Simulation summary

NaCl-type BaTe by GW (G0W0 from PBE) => calculated direct gap Eg,dir 2.917 eV
Na₂Te (Fm3̄m), -0.8% uniaxial strain parallel to [110] by GW (G0W0 from PBE) => calculated direct gap Eg,dir 3.501 eV
CaC2-type SrC₂, -2% uniaxial strain parallel to [110] by PBE0@PBE => calculated direct gap Eg,dir 4.405 eV
antifluorite Li₂Se, -2% uniaxial strain parallel to [111] by PBEsol => calculated direct gap Eg,dir 3.318 eV
chalcopyrite CuGaSe2 (I-42d) by HSE06 => calculated direct gap Eg,dir 1.357 eV; vs experiment: band gap 1.68 eV (chalcopyrite)
O3-NaScO2 (R-3m) by HSE06 => calculated direct gap Eg,dir 6.574 eV
beta-cristobalite SiO₂ (I4̄2d), pressure: 8 GPa by HSE06@PBE => calculated direct gap Eg,dir 8.679 eV; vs experiment: SiO2 (P42/mnm) at ambient pressure: optical gap 8.75 eV (single crystal, 290 K, optical absorption threshold)
GaAlO₃ (R3m) by HSE06@PBE => calculated direct gap Eg,dir 3.637 eV; vs experiment: GaAlO3 (alloy, R-3c): band gap 6.45 eV (film, XPS energy-loss onset)
Ba2NBr (R-3m) by PBEsol => calculated direct gap Eg,dir 0.962 eV
AgAlS2 (P3m1) by HSE06@PBE => calculated direct gap Eg,dir 3.003 eV; vs experiment: AgAlS2 (I-42d): band gap 3.13 eV (single crystal, room-temperature gap)
half-Heusler HfPtGe (F4̄3m), +2.4% uniaxial strain parallel to [001] by HSE06@PBE => calculated direct gap Eg,dir 1.810 eV
rock-salt RbI (Fm3̄m), pressure: 4 GPa by PBEsol => calculated direct gap Eg,dir 4.265 eV; vs experiment: RbI (rocksalt, Fm-3m) at ambient pressure: band gap 6.1 eV
Ga₃P₂As (P3m1) by vdW-DF2 (remark: doubtful: the gap is so narrow that the bands may be crossed or inverted) => calculated direct gap Eg,dir 0.017 eV
rock-salt NaF (Fm-3m), at 3 GPa by PBE => calculated direct gap Eg,dir 6.610 eV; vs experiment: NaF (Fm-3m) at ambient pressure: band gap 11.5 eV
KAuF4 (I4/mcm), on the lattice of KBrF4 by HSE06@PBE => calculated direct gap Eg,dir 4.609 eV
scheelite-type PbWO4 (I41/a) by mBJ => calculated direct gap Eg,dir 3.899 eV; vs experiment: band gap 4.7 eV (thermoluminescence and photocurrent)